Simulation summary

We ran vdW-DF3-opt2 on rocksalt BrRb (Fm-3m, cubic) and found that its calculated bandgap energy is 4.1 eV. Experimentally, it has a band gap of 7.2 eV (NaCl structure).
We ran HSE06 on 1T-FeI<sub>2</sub> (cell and atomic positions from r²SCAN+U+rVV10) and found that its calculated bandgap energy is 2.5 eV.
When lawsonite (CaAl<sub>2</sub>Si<sub>2</sub>O<sub>7</sub>(OH)<sub>2</sub>·H<sub>2</sub>O) (Cmcm, orthorhombic) is calculated with HSEsol, the calculated bandgap energy is 7.2 eV.
We ran PBE0 on Cu<sub>3</sub>LiS<sub>4</sub>Ti (P-43m, cubic) and found that its calculated bandgap energy is 3.3 eV. In the lab, it shows a band gap of 2.23 eV (powder, diffuse reflectance).
When orthorhombic LaO<sub>3</sub>Rh (geometry optimized with r2SCAN) is calculated with HSE06, the calculated bandgap energy is 2.1 eV. Experimentally, it has a band gap of 1.35 eV.
When PRbSe<sub>6</sub> (Pca2<sub>1</sub>, orthorhombic) (structure relaxed with r2SCAN+rVV10) is calculated with r2SCAN with spin-orbit coupling, the calculated bandgap energy is 2.1 eV.
When α-Sr3(PO4)2 (R-3m) is calculated with B3LYP, the calculated bandgap energy is 7.6 eV.
We ran an optimally tuned hybrid with spin-orbit coupling on scheelite-type CaMoO4 (I41/a) (on the r2SCAN structure) and found that its calculated bandgap energy is 5.6 eV. As measured, it has a band gap of 3.79 eV (tetragonal scheelite, powder, UV-vis diffuse reflectance).
When spinel Cr<sub>2</sub>S<sub>4</sub>Zn (Fd-3m, cubic) is calculated with r2SCANh, the calculated bandgap energy is 1.7 eV.
We ran HSE06 on CaTa4O11 (P6322) and found that its calculated bandgap energy is 5.1 eV. When it is measured, the band gap is 4.4 eV (powder).
When B1 PbSe (structure relaxed with r2SCAN+rVV10) is calculated with QSGW with the vertex, the calculated bandgap energy is 0.9 eV. Experimentally, it has a band gap of 0.27 eV (cubic, 300 K).
We ran HSE06 on BaIn<sub>2</sub>La<sub>2</sub>S<sub>7</sub> (Pbam, orthorhombic) and found that its calculated bandgap energy is 2.3 eV.
When MnBr2 (P-3m1) is calculated with LAK, the calculated bandgap energy is 3.5 eV. Measurements on MnBr2 (P-3m1) find a band gap of 4.4 eV (film, 1 layer, 1.7 K, scanning tunnelling spectroscopy).
When wurtzite AlN (P63mc) (on the r2SCAN structure) is calculated with an optimally tuned hybrid, the calculated bandgap energy is 6.5 eV. Experimentally, AlN (P63mc) has a band gap of 6.1 eV (direct).
When roquesite (CuInS<sub>2</sub>) is calculated with optB88-vdW, the calculated bandgap energy is 0.0 eV. In the lab, it shows a band gap of 1.55 eV (bulk).
We ran r2SCAN+D4 on Cs<sub>2</sub>I<sub>6</sub>Te (Fm-3m, cubic) and found that its calculated bandgap energy is 1.6 eV. In experiments on Cs2I6Te (Fm-3m), the optical gap is 1.52 eV (optical).
When Ag<sub>7</sub>P<sub>3</sub>PbS<sub>12</sub> (P2<sub>1</sub>/c, monoclinic) is calculated with r2SCAN0 (remark: it relaxed far from the starting structure), the calculated bandgap energy is 3.8 eV. In experiments on Ag7P3PbS12 (monoclinic), the band gap is 2.09 eV.
We ran G0W0 from HSE06 on wulfenite (MoO<sub>4</sub>Pb) (geometry optimized with r2SCAN) and found that its calculated bandgap energy is 4.6 eV.
We ran G0W0 from r2SCAN, plus r2SCAN's shift by spin-orbit coupling on Nowotny–Juza LiPZn (geometry optimized with r2SCAN) and found that its calculated bandgap energy is 2.1 eV. Experimentally, it has a band gap of 2.04 eV (optical measurement at room temperature).
We ran DD-r2SCANH with spin-orbit coupling on monazite-type CrO<sub>4</sub>Pb (geometry optimized with r2SCAN) and found that its calculated bandgap energy is 3.4 eV. As measured, it has a band gap of 2.3 eV (monazite, monoclinic P21/n, optical absorption).
We ran HSE06 on monoclinic NiP<sub>2</sub> (geometry optimized with r2SCAN) and found that its calculated bandgap energy is 1.1 eV. In the lab, NiP2 (C2/c) shows an optical gap of 0.73 eV (298 K).
We ran HSE06 on CsS<sub>2</sub>Sb (P2<sub>1</sub>/c, monoclinic) and found that its calculated bandgap energy is 2.6 eV.
When spinel CdCr2S4 (Fd-3m) (on the r2SCAN structure) is calculated with HSE06, the calculated bandgap energy is 2.0 eV. In experiments on it, the optical gap is 1.6 eV (spinel, 298 K).
When tetragonal InTe<sub>2</sub>Tl is calculated with HSE06, the calculated bandgap energy is 1.2 eV. Measurements on it find a band gap of 0.86 eV (indirect).
We ran r2SCAN+D3 on K<sub>2</sub>O<sub>2</sub> (Cmce, orthorhombic) and found that its calculated bandgap energy is 3.0 eV.
We ran PBE0 on Eu2ZnGe2OS6 (P-421m) and found that its calculated bandgap energy is 2.7 eV. In the lab, it shows a band gap of 2.35 eV (powder, diffuse reflectance).
We ran r2SCAN with its own U and V on rocksalt NY (geometry optimized with r2SCAN) and found that its calculated bandgap energy is 1.4 eV. Measurements on it find a band gap of 1.5 eV.
We ran B3LYP on Na2O2 (P-62m) and found that its calculated bandgap energy is 4.2 eV.
We ran HSE06+D3 on Ba<sub>3</sub>MgO<sub>9</sub>Sb<sub>2</sub> (P6<sub>3</sub>/mmc, hexagonal) and found that its calculated bandgap energy is 5.2 eV.
When hexagonal CuSe (geometry optimized with r2SCAN) is calculated with HSE06 with spin-orbit coupling, the calculated bandgap energy is 0.0 eV.
We ran PBE0 on Cs<sub>2</sub>Hg<sub>3</sub>I<sub>8</sub> (Cm, monoclinic) (structure relaxed with r2SCAN+rVV10) (remark: it relaxed far from the starting structure) and found that its calculated bandgap energy is 3.3 eV.
We ran r2SCANh on rhombohedral perovskite Cl<sub>3</sub>CsGe and found that its calculated bandgap energy is 3.0 eV.